First-principles data

At the optPBE-vdW level, trirutile LiNbWO$_{6}$(100) (7.0-Å-thick slab) shows an electron affinity of 5.11 eV.
At the MS-PBEl level, neutral sulfur on the selenium site ($\mathrm{S_{Se}}$) (site 5 of 5) in ordered NbWS$_{1.5}$Se$_{2.5}$ in Pm (24-atom supercell, referenced to the pure elements) (remark: doubtful: it includes the strain energy of another functional's geometry) shows a defect formation energy of -0.31 eV.
According to rMS-RPBEl, V$_{2}$AuS$_{4}$(110) in Imm2 (9.2-Å-thick slab) (remark: doubtful: it includes the strain energy of another functional's geometry) has a surface energy of 0.78 J/m2.
According to HSE06 hybrid DFT, Ti$_{2}$Ga(001) in Cmcm (6.8-Å-thick slab) (remark: doubtful: it includes the strain energy of another functional's geometry) has a surface energy of 2.05 J/m2.
At the r²SCAN+SOC level, Ta$_{3}$W$_{4}$Mo$_{2}$(10$\bar{1}$0) in P$\bar{3}$m1 (7.8-Å-thick slab) shows a work function of 4.07 eV.
At the r²SCAN+SOC level, aluminum substituting for germanium ($\mathrm{Al_{Ge}}$) (next to 1 Ge, 2 Ir and 1 Rh) in Ca$_{2}$IrRhGe$_{4}$ in Amm2 (substituted fraction x = 1/16) shows a density of states within about 0.4 eV of the Fermi level of 0.386 states/eV per atom.
At the r²SCAN+SOC level, LaAuZn$_{2}$Ge(100) in I4mm (8.5-Å-thick slab) shows a density of states within about 0.2 eV of the Fermi level of 0.461 states/eV per atom.
At the r2SCAN meta-GGA level, Y$_{5}$Ru$_{4}$Ga(110) in P4/mmm (9.6-Å-thick slab) shows a surface energy of 1.57 J/m2.
At the WC level, lead substituting for aluminum ($\mathrm{Pb_{Al}}$) in CsAlSe$_{2}$ in Ama2 (substituted fraction x = 1/8) shows a net spin moment of the cell of 0.998 μB and a largest spin moment on one atom of 0.133 μB.
According to r2SCAN meta-GGA, KPbF$_{2}$Br(100) in Cmcm (11.9-Å-thick slab) has a surface energy of 0.34 J/m2.
At the HISS+SOC level, a (101) film of RhAuIn4 (about 7 Å thick ({111} on the underlying cubic axes), with Al for the outermost In) (remark: doubtful) shows a density of states within about 0.2 eV of the Fermi level of 0.461 states/eV per atom.
At the PET-OMat-S (machine-learned potential) level, a neutral gallium monovacancy ($\mathrm{V_{Ga}}$) in a sheet of GaSe (36-atom supercell, Ga-rich conditions) shows a defect formation energy of 2.26 eV.
According to DFT (PBEsol), copper substituting for aluminum ($\mathrm{Cu_{Al}}$) in cubic AlAs (substituted fraction x = 1/16) (remark: doubtful: the moment doesn't fit the electron count, so bands are partly filled on this k-mesh) has a calculated widest gap near the Fermi level of 1.059 eV and a calculated gap between filled and empty levels of 0.000 eV. In the lab, undoped AlAs (F-43m) shows a band gap of 2.16 eV.
At the HSE06 hybrid DFT level, CaZnP(100) in C2/m (9.6-Å-thick slab) shows a calculated band gap of 0.00 eV.
According to HISS, the (100) surface of AgSn5Sb4 in I4/mmm (12.0 Å film) has a density of states within about 0.2 eV of the Fermi level of 0.304 states/eV per atom.
At the DFT (PBEsol) level, Ga2Al4P3Sb3 in P-4m2 shows an energy of formation of -0.24 eV/atom.